Calculated properties

[r²SCAN+D3(BJ)-ATM] SrScInSnO₆ (space group R3): mean electron effective mass = 0.35 m_e
[hybrid DFT (HSE06)] NaCl-type GaN, [001] axis strained by +2%, remaining dimensions unchanged: calculated band gap = 1.64 eV; vs expt.: unstrained GaN (P63mc): band gap = 3.34 eV
[DFT (r2SCAN)] BaSrCa2As2O (space group I4mm): formation energy = -1.98 eV/atom
[hybrid DFT (HSE06)] Ti₃ReNi₂ (space group P4/mmm), uniaxial strain ε = -1.5% along [100]: density of states within about 0.2 eV of the Fermi level = 0.708 states/eV per atom, energy relative to the unstrained cell = 2.605 meV/atom, uniaxial stress, positive in tension = -4.120 GPa
[DFT (PBEsol)] Na₅NCl₂ (space group R3̄m): lowest optical phonon at the zone centre (negative if imaginary) = 78.02 cm⁻¹
[r²SCAN+rVV10] PtSnSeS₂ (space group C2/m), biaxially strained by -0.75% in the (010) plane: calculated band gap = 1.31 eV
[PBEsol+DMFT] NiTi (space group P2₁/m), +1.2% [100]/[010] shear strain: largest lasting moment of a d shell in the paramagnet = 0.129 μB, largest instantaneous moment of a d shell = 1.630 μB, mass enhancement of the quasiparticles = 1.211
[DD-RSH-CAM] Zr3S2Se4 (space group R3), -1% uniaxial strain along [0001]: calculated band gap = 1.23 eV
[DFT (r2SCAN)] ZrNb₄ (space group C2/m), lattice parameters set to TiNb₄ values (remark: without LO-TO splitting): highest zone-center phonon frequency = 184 cm-1
[DFT (PBEsol)] Sc₂InSe (space group R3̄m): elastic constant C13 = 60.75 GPa, elastic constant C33 = 120.6 GPa, elastic constant C44 = 57.08 GPa, Drude plasma energy (mean over directions) = 3.603 eV, Drude plasma energy (in the basal plane) = 3.772 eV, Drude plasma energy (along c) = 3.239 eV
[PET-MAD-S 1.6 (machine-learned potential)] AgAlSTe (space group I2₁2₁2₁): lowest optical phonon at the zone centre (negative if imaginary) = 12.18 cm⁻¹
[SevenNet-0 (machine-learned potential)] Sc₃Zn₂In (space group P4/mmm): bulk modulus = 70 GPa